[r2SCAN meta-GGA] cuspidine-type Ga2La4O9: formation energy = -3.22 eV per atom
[r2SCAN+rVV10] Rb2PdS8 (I41/acd): formation energy = -0.52 eV per atom
[r2SCAN meta-GGA] Zr12Nb4C15F (R3m), no spin: formation energy = -1.01 eV per atom
[r2SCANh] Cu2InBSe4 (I-42m): formation energy = -0.40 eV per atom
[r2SCAN meta-GGA] Al9Mn3Ge (No. 194): formation energy = -0.17 eV per atom
[DFT (PBEsol)] Sc2SbS (R-3m): formation energy = -1.46 eV per atom
[r2SCAN meta-GGA] ScAu (Pm-3m): formation energy = -0.86 eV per atom [measured: formation enthalpy = -152 kJ/mol, or -0.789 eV/atom]
[r2SCAN+rVV10] CaMgAg (Pnma): formation energy = -0.25 eV per atom
[r2SCAN meta-GGA] IrCr7N16 (No. 38): formation energy = -0.15 eV per atom
[r2SCAN0] MoBe35O36 (No. 156): formation energy = -2.90 eV per atom
[r2SCAN+rVV10] InCd2NaTe4 (No. 121): formation energy = -0.60 eV per atom
[r2SCAN meta-GGA] Ga4TeSe3 (No. 186): formation energy = -0.61 eV per atom
[r2SCAN+U] CaFeO5As (No. 2): formation energy = -2.15 eV per atom
[r2SCAN+rVV10] Mg3Cd2In6 (P-1): formation energy = -0.05 eV per atom
[r2SCAN meta-GGA] ScCoPO (P4/nmm): formation energy = -2.00 eV per atom
[r2SCAN meta-GGA] ScReSi (Pnma): formation energy = -0.69 eV per atom
[r2SCAN meta-GGA] AlZn2CaSi (No. 44): formation energy = -0.37 eV per atom
[r2SCAN+rVV10] MoCd7Hg8Te8S8 (No. 1): formation energy = -0.30 eV per atom
[r2SCAN meta-GGA] Ti6C (No. 162): formation energy = -0.25 eV per atom
[r2SCAN meta-GGA] cesium hexachlorogermanate (No. 225): formation energy = -1.66 eV per atom [measured: formation enthalpy = -1451 kJ/mol, or -1.671 eV/atom (single crystal, 298 K)]
[r2SCAN meta-GGA] CdZrAs2O8 (No. 119): formation energy = -1.98 eV per atom
[r2SCANh] Mg2SnGeP4 (I-4): formation energy = -0.41 eV per atom
[r2SCAN meta-GGA] tungsten monoboride (No. 141): formation energy = 0.83 eV per atom [measured: WB (tetragonal, I41/amd): formation enthalpy = -71.1 kJ/mol (298 K)]
[r2SCAN+U] FeCu5O8 (No. 216): formation energy = -0.92 eV per atom